Simulation summary

When the (100) surface of BaMgGe (P4/nmm) (4.6 Å film) is calculated with DFT-PBE, the calculated smallest valence-to-conduction band gap at the same k-point is 0.390 eV. We ran DFT (LDA) on a two-dimensional structure of monoclinic ordered Sn₀.₅Ge₀.₅S₀.₅Se₀.₅ (P2₁/m) (1 layer) and found that its calculated smallest valence-to-conduction band gap at the same k-point is 1.180 eV. We ran DFT-HSE06 on ilmenite sodium metaantimonate(112̄0) (R3̄) (8.0 Å film) and found that its calculated smallest valence-to-conduction band gap at the same k-point is 3.633 eV. Measurements on bulk NaSbO3 (ilmenite, R-3) find a band gap of 3.6 eV. We ran DFT-r2SCAN on orthorhombic HInO₂(100) (Pmn2₁) (10.0 Å film) and found that its calculated smallest valence-to-conduction band gap at the same k-point is 2.213 eV. In the lab, HInO2 (Pmn21) shows an optical gap of 3.7 eV (at an unstated temperature, by diffuse reflectance, on a powder). When orthorhombic ordered Zr₀.₅Ti₀.₅O₂(100) (Pmn2₁) (7.8 Å film) is calculated with DFT-HSE06, the calculated smallest valence-to-conduction band gap at the same k-point is 5.483 eV. In the lab, bulk Zr0.5Ti0.5O2 (alloy, Pbcn) shows a band gap of 3.65 eV (diffuse reflectance at room temperature). When the (11-20) surface of ZnSiN2 (R3m) (9.2 Å film) is calculated with DFT-PBEsol, the calculated smallest valence-to-conduction band gap at the same k-point is 1.185 eV. We ran HSE06@PBE on rhombohedral ordered LiTa₀.₅Nb₀.₅O₃(112̄0) (R3̄) (7.8 Å film) and found that its calculated smallest valence-to-conduction band gap at the same k-point is 4.608 eV. When tetragonal SnPb₃O₄ (I4mm) is calculated with DFT (LDA), the calculated smallest valence-to-conduction band gap at the same k-point is 1.705 eV. We ran DFT-HSE06 on cubic caesium hexachlorogermanate(111) (Fm3̄m) (5.9 Å film) and found that its calculated smallest valence-to-conduction band gap at the same k-point is 3.873 eV. We ran HSE06@PBE on monoclinic KSbS₂ (C2/c) and found that its calculated smallest valence-to-conduction band gap at the same k-point is 2.396 eV. As measured, it has a band gap of 1.67 eV (polycrystal, 300 K, database entry flagged as not calculated). When a two-dimensional structure of rhombohedral PbPTe₃ (R3̄) (1 layer) is calculated with HSE06@PBE, the calculated smallest valence-to-conduction band gap at the same k-point is 1.788 eV. We ran r²SCANh on the (10-10) surface of K2TiF6 (P-3m1) (19.8 Å film) and found that its calculated smallest valence-to-conduction band gap at the same k-point is 6.566 eV.